Simulation summary

LDA run on Hf2ZrSnO8 (C2/m) finished: computed energy band gap = 2.36 eV
PBEsol run on ordered PtSi0.25Ge0.75 (Pm, no. 6), at 6 GPa finished: V/N = 15.4 A^3/atom
PBE run on AlCo2Ti (P4/mmm, no. 123), +3% biaxial strain in the (110) plane (remark: doubtful) finished: net spin moment = 0.23 μ_B/atom; vs experiment: unstrained AlCo2Ti (Fm-3m): saturation moment per atom = 0.1875 μB (5 K, SQUID magnetometry)
GFN1-xTB (tight binding) run on zinc-blende Sn0.5Ge0.5 (remark: without LO-TO splitting) finished: highest-frequency Γ mode without LO–TO splitting = 228 cm-1
MACE-MPA-0 (machine-learned potential) run on Cu3Co3Mg2C2 (P-4m2, no. 115) finished: lowest optical phonon frequency at Γ (imaginary shown as negative) = 64.62 cm-1
PBEsol run on ordered In0.5Al0.5BN2 (R3m, no. 160) finished: elastic modulus C33 = 616.1 GPa, elastic modulus C44 = 73.22 GPa, Voigt-Reuss-Hill Poisson ratio ν_VRH = 0.394
LDA run on ordered ZnS0.5Se0.5 (R3m, no. 160) (remark: doubtful: it includes the strain energy of another functional's geometry) finished: ΔHf = -0.77 eV atom⁻¹
PBE run on BiSbSeTe2, ultrathin sheet, +1.5% biaxial strain in its plane (remark: doubtful) finished: electron affinity = 4.52 eV
PBEsol run on Rh3Ru5 (Im-3m, no. 229), on the lattice of Ru5Ni3 finished: net spin moment = 0.12 μ_B/atom
SevenNet-0 (machine-learned potential) run on CoPd (R-3m) finished: V/N = 13.5 A^3/atom
PBEsol run on ordered SrI0.25Br1.75 (Cm, no. 8), on the lattice of Ca4IBr7 finished: electron effective mass m* = 0.41 m_e
mBJ run on Zr2HfSiO8 (Pmmm, no. 47) finished: computed energy band gap = 2.87 eV
PBE run on Sc2YN3 (Immm, no. 71) finished: isotropic shear modulus μ (Hill approximation) = 135.9 GPa, aggregate Young's modulus Y (VRH) = 326.2 GPa, Voigt-Reuss-Hill Poisson ratio ν_VRH = 0.200, vL (polycrystal) = 8.655 km s⁻¹, speed of sound (shear waves, polycrystal) = 5.301 km s⁻¹, Debye temperature from elastic wave velocities = 748.1 K
PBE run on Bi2Sn2Ni3 (Cm, no. 8), +1% uniaxial strain along [100] finished: V/N = 20.0 A^3/atom
MACE-MPA-0+D3(BJ) (machine-learned potential) run on PtO2, ultrathin sheet, -1.6% biaxial strain in its plane finished: lowest optical phonon frequency at Γ (imaginary shown as negative) = 497.3 cm-1
MACE-MPA-0 (machine-learned potential) run on HfTiCN (P4/mmm, no. 123), +2.25% biaxial strain in the (001) plane finished: lowest optical phonon frequency at Γ (imaginary shown as negative) = 169.0 cm-1